Compound & Symmetry & System & lab value & Functional & Remark & Result \\
\hline
AlInN2 & P-4m2 & - & - & LDA & - & V/N 12 Å3/atom \\
LiO8 & C2 & - & - & r²SCAN & - & V/N 10 Å3/atom \\
bismuth selenobromide & P2_1/m & - & - & r2SCAN+D3(BJ) & - & lowest Γ-point phonon frequency excluding acoustic modes (imaginary reported as negative) 29.41 1/cm \\
W2ZnO4 & Fd-3m & - & - & HSE & without LO-TO splitting & highest Γ-point phonon frequency 780 1/cm \\
B3 aluminum phosphide & - & -1.5% equibiaxial strain in (111) & - & PET-OMAD-S (machine-learned potential) & - & strain energy 5.179 meV/atom; mean in-plane stress σ∥ (positive = tensile) -2.745 GPa \\
La2CoNiSe6 & R-3 & - & - & GGA-PBEsol & - & lowest Γ-point phonon frequency excluding acoustic modes (imaginary reported as negative) 56.70 1/cm \\
RuNiGe2 & P4/mmm & - & - & GGA-PBEsol & - & ΔHf -0.2 eV atom⁻¹ \\
Au2InGaSe2Te2 & C2 & - & - & r²SCAN & without LO-TO splitting & highest Γ-point phonon frequency 234 1/cm \\
Sr2MgSb2 & Cmc2_1 & - & - & PET-OMat-S (machine-learned potential) & - & V/N 35 Å3/atom \\
YAl2GaN4 & Pmm2 & - & - & PET-OMAD-S (machine-learned potential) & - & ΔHf -1.2 eV atom⁻¹ \\
MgCu3B & Amm2 & - & - & HSE & - & density of states N(E) averaged over approximately EF ± 0.2 eV 0.271 states/eV per atom \\
Rb4SeSO6 & P3m1 & - & - & r2SCAN+D3(BJ) & - & ΔHf -1.8 eV atom⁻¹ \\
TiAl3-type VPd3 & - & +2% equibiaxial strain in (001) & unstrained VPd3 (I4/mmm): volume 14.34 Å³/atom (diffraction) & HISS & doubtful: the cell isn't fully relaxed & V/N 15 Å3/atom \\
LuIn2Te2S2 & Cm & - & - & BEEF-vdW & doubtful: it includes the strain energy of another functional's geometry & ΔHf -0.8 eV atom⁻¹ \\
InGaAlBSb4 & Pm & - & - & GGA-PBEsol & - & ΔHf 0.2 eV atom⁻¹ \\
gold(I) bromide & Cmme & - & - & DD-RSH-CAM & - & computed energy band gap 2.8 eV \\
Mg2Cd5STe6 & R3m & - & - & PET-MAD-S 1.6 (machine-learned potential) & - & lowest Γ-point phonon frequency excluding acoustic modes (imaginary reported as negative) 16.55 1/cm \\
AlB4N5 & I-4 & - & - & GGA-PBEsol & - & lowest Γ-point phonon frequency excluding acoustic modes (imaginary reported as negative) 450.9 1/cm; orientationally averaged electronic relative permittivity εr,∞ 4.737; mean phonon thermal conductivity κph at a temperature of 300 K 180.8 W/mK; phonon thermal conductivity perpendicular to the c-axis at room temperature 180.7 W/mK; lattice thermal conductivity parallel to c (300 K) 181.2 W/mK; Tr(κL)/3 at room temperature with zero isotopic mass variance 195.2 W/mK \\
LaScNi2Sn2 & P-3m1 & - & - & LDA & - & density of states N(E) averaged over approximately EF ± 0.2 eV 0.485 states/eV per atom \\
CuHg2BS4 & I-4 & - & - & GGA-PBEsol & - & c33 99.72 GPa; c44 39.48 GPa; Poisson's ratio (Voigt–Reuss–Hill average) 0.343; longitudinal acoustic velocity (polycrystalline average) 4.304 km/s; S-wave velocity of the polycrystalline material 2.106 km/s; θD^el 265.1 K \\
Ba2SrInC & P4/mmm & constrained to the Ba2SrInO lattice & - & HSE & - & density of states N(E) averaged over approximately EF ± 0.2 eV 1.294 states/eV per atom \\
Mg3RhAg2 & P4/mmm & - & - & HSE & - & ΔHf -0.4 eV atom⁻¹ \\
potassium lanthanum sulfide & R-3m & +1.5% [1-100] uniaxial strain & - & PET-OMat-S (machine-learned potential) & - & lowest Γ-point phonon frequency excluding acoustic modes (imaginary reported as negative) 85.28 1/cm \\
BeCd3Se4 & I-42m & - & - & LAK & - & computed direct gap Eg,dir 1.942 eV \\
In5P2Sb3 & I-4m2 & - & - & r²SCAN & - & lowest Γ-point phonon frequency excluding acoustic modes (imaginary reported as negative) 35.88 1/cm; mean phonon thermal conductivity κph at a temperature of 300 K 10.18 W/mK; phonon thermal conductivity perpendicular to the c-axis at room temperature 11.56 W/mK; Tr(κL)/3 at room temperature with zero isotopic mass variance 10.22 W/mK \\
TiIrPdCu & F-43m & - & - & GGA-PBEsol & - & ΔHf -0.5 eV atom⁻¹ \\
Na2GeN2 & I4/mmm & - & - & PET-OMat-S (machine-learned potential) & - & V/N 17 Å3/atom \\
IrAgCu2 & P4/mmm & at 5 GPa & - & r²SCAN & - & lowest Γ-point phonon frequency excluding acoustic modes (imaginary reported as negative) 93.62 1/cm \\
BaInGa2Ge & Imm2 & - & - & SevenNet-l3i5 (machine-learned potential) & without LO-TO splitting & highest Γ-point phonon frequency 146 1/cm \\
MgAg2SiTe4 & I-42m & - & - & SG4 & without LO-TO splitting & highest Γ-point phonon frequency 352 1/cm \\
Cu2SO & Fmmm & - & - & r²SCAN & - & V/N 14 Å3/atom \\
MgZn4Se5 & I-4m2 & - & - & PBEsol+D3(BJ)+U & - & computed energy band gap 1.6 eV \\